First-principles data

Ra2BaCl6 (space group P-62m, #189) by r²SCAN+rVV10 → cell volume per atom 30 Å³/atom
IrTeBr (space group Pmmn, #59) by r²SCAN+D4 → formation energy per atom -0.3 eV per atom
La2YZr2Si4 (space group P21/c, #14) by r²SCAN → net spin moment 0.2 μB per atom
CuVF8 (space group P21, #4) by r²SCAN+U → net spin moment 0.0 μB per atom
RuO2 (space group P42/mnm, #136), NM calculation by r²SCAN → cell volume per atom 10 Å³/atom [observed: RuO2 (P42/mnm): volume = 10.45 Å³/atom (diffraction)]
Heusler Ni2ZrGa (space group Fm-3m, #225) by PBE → theoretical density 8.07 g/cm³, formation energy with respect to competing phases 17 meV atom⁻¹, energy of cohesion 5.12 eV per atom, electronic DOS g(E_F) 0.85 per eV per atom
LiVF3 (space group R-3c, #167) by PBE → theoretical density 3.28 g/cm³, formation energy with respect to competing phases 102 meV atom⁻¹, energy of cohesion 4.72 eV per atom
CsAuP (space group Cmce, #64) by r²SCAN+rVV10 → theoretical density 6.64 g/cm³, formation energy with respect to competing phases -34 meV atom⁻¹, energy of cohesion 3.30 eV per atom
double perovskite NaCa2IO6 by r²SCAN → cell volume per atom 13 Å³/atom
ZnNiMnF6 (space group P42nm, #102) by r²SCAN+U → maximum local magnetic moment 4.25 μB, μ_0M 0.33 T, magnetic energy difference ΔE = E_other − E_FM (lowest-energy other order) -13 meV per magnetic atom
TbGa2 (space group P6/mmm, #191) by PBE → cell volume per atom 21 Å³/atom [observed: volume = 20.25 Å³/atom (diffraction)]
KCO2F (space group Cm, #8) by HSE06 → calculated electronic band gap 7.0 eV
NaRhF6 (space group R-3) by r²SCAN → cell volume per atom 14 Å³/atom
ScZr2OsCu2 (space group P4/mmm, #123) by r²SCAN → net spin moment 0.0 μB per atom
U2OsIr5 (space group P4/mmm) by r²SCAN → calculated electronic band gap 0.0 eV
AgCd2InSe4 (space group I-42m, #121) by r²SCAN+rVV10 → net spin moment 0.0 μB per atom